- CoNi3Si8 (#47), (001) biaxial strain, ε = -0.75%: DFT (PBEsol) volume 12.7 Å3/atom
- Sb2Ga3P5 (#119): PET-OMat-S (machine-learned potential) lowest q = 0 optical phonon frequency ν_opt (minus sign if imaginary) -46.19 cm⁻¹
- Ru2Co3Au3 (#99), +1% [100] uniaxial strain: DFT (PBEsol) c-axis length 7.355 angstrom, D_calc 14.56 g/cc, average nearest-neighbor distance 2.553 angstrom, shortest Co–neighbor distance in the first coordination shell 2.449 angstrom, maximum first-shell bond length around cobalt 2.784 angstrom, mean lateral strain ε_lat -0.402 %
- Nb3Mn2CoB (#227): DFT (PBE) net magnetic moment μ 0.63 μB per atom
- CsLu2CAs (P4mm): DFT (PBE) formation energy per atom -0.45 eV per atom
- HZO (#115): DFT (PBE) relative permittivity εr (electronic contribution, averaged over directions) 5.256, directionally averaged long-wavelength refractive index 2.293, ne − no -0.138
- Cr2F5 (C2/c), -1.5% uniaxial strain along [010]: DFT (PBE) maximum first-shell bond length around chromium 1.987 angstrom, mean lateral strain ε_lat 0.038 %
- Zr2Sn2SSe7, sheet, +2.4% uniaxial strain in its plane, at right angles to a shortest lattice vector: r2SCAN+rVV10 vacuum work function 6.04 eV
- PtNi (R-3m): DFT (PBEsol) D_calc 16.18 g/cc, average nearest-neighbor distance 2.606 angstrom, lattice parameter a 2.678 angstrom, c-axis length 12.58 angstrom, ⟨dNN⟩ (Ni site, 12-fold coordination) 2.642 angstrom
- CoNiO4, 2D sheet: rVV10+U net magnetic moment μ 0.17 μB per atom
- ZrSi5N8 (#166): SevenNet-l3i5+D3(BJ) (machine-learned potential) lowest q = 0 optical phonon frequency ν_opt (minus sign if imaginary) 143.1 cm⁻¹
- anatase-type zirconia, uniaxial [001] strain of -2.25%, laterally clamped: GW (G0W0 from PBEsol) calculated VBM–CBM gap 5.71 eV; vs experiment: unstrained ZrO2 (phase not stated): band gap = 5.8 eV
- Fe3SSe2 (#156): DFT (PBE) calculated VBM–CBM gap 0.00 eV
- PdNi3Ge4 (#6), -2.4% [100] uniaxial strain: revPBE volume 14.8 Å3/atom
- Ba4CaZr5O15 (Cmmm): DFT (r2SCAN) electron band mass 0.52 m₀
- CdHgS2 (#156): DFT (PBEsol) volume 25.1 Å3/atom
- Al2GaP2As (P3m1): DFT (PBE) volume 21.7 Å3/atom
- L12 Ni3Ge (#221): DFT (PBEsol) near-Fermi-level density of states (DOS, window half-width ≈ 0.2 eV) 0.587 states/eV per atom, mean Fermi velocity ⟨vF⟩ 1.454 10⁵ m/s, polycrystalline shear modulus in the Voigt-Reuss-Hill approximation 99.73 GPa, Hill Young's modulus EH 260.0 GPa, C11 318.2 GPa, C12 171.9 GPa; vs experiment: C11 = 263 GPa (L12), C12 = 143 GPa (single crystal)
- ScAgBr4 (#10), uniaxial [001] strain of -2.4%, laterally clamped: PBE+D3(BJ) (remark: doubtful) electron band mass 1.51 m₀
- SrCo2P3 (#14): DFT (PBE) formation energy per atom -0.54 eV per atom
- Sn5C4Ge (#160): DFT (PBE) formation energy per atom 0.85 eV per atom
- PtPdSe2S2, sheet: DFT (PBE) (remark: doubtful) electron affinity (EA) 4.40 eV
- CaMnBi2 (#129): DFT (PBE) (remark: not the ground state) lattice parameter a 4.563 angstrom, c-axis length 10.53 angstrom, D_calc 7.774 g/cc, average nearest-neighbor distance 3.060 angstrom, shortest Mn–neighbor distance in the first coordination shell 2.815 angstrom, maximum first-shell bond length around manganese 2.815 angstrom; vs experiment: a = 4.498, c = 11.069 Å (295 K, neutron powder diffraction)
- Al2Ga6Te3Se3S2 (#6), at 3 GPa: MACE-MPA-0+D3(BJ) (machine-learned potential) volume 23.7 Å3/atom
- CoPt2NiSi4 (#6), under biaxial strain of +1.5% in the (001) plane, other dimensions fixed: DFT (PBE) near-Fermi-level density of states (DOS, window half-width ≈ 0.2 eV) 0.278 states/eV per atom, E_strained − E_unstrained 7.519 meV/atom, average in-plane stress (tensile positive) 5.745 GPa
- InCuP2O6 (#5): MACE-MPA-0+D3(BJ) (machine-learned potential) lowest q = 0 optical phonon frequency ν_opt (minus sign if imaginary) -77.74 cm⁻¹
- Zr2TiMoS8 (P2/m): rev-vdW-DF2 ⟨dNN⟩ (S site, 3-fold coordination) 2.495 angstrom
- Ge2SbGaTe5 (P3m1), +2.4% biaxial strain in the (0001) plane, other dimensions held: DFT (r2SCAN) (remark: doubtful: the k-mesh, or the interpolation on it, may be too coarse) near-Fermi-level density of states (DOS, window half-width ≈ 0.2 eV) 0.200 states/eV per atom
- Ta4WC5 (#87): DFT (PBEsol) calculated VBM–CBM gap 0.00 eV
- AlGa5Se6, sheet, -1.5% biaxial strain in its plane: HSE06@PBE (remark: doubtful) VBM depth below vacuum 6.31 eV
- hafnium monosilicide (#63): PET-OMat-S (machine-learned potential) volume 20.1 Å3/atom; vs experiment: HfSi (Pnma): volume = 16.97 Å³/atom (diffraction)
- GeSb2SeTe3 (#44), at 3 GPa: PET-OMat-S (machine-learned potential) volume 29.3 Å3/atom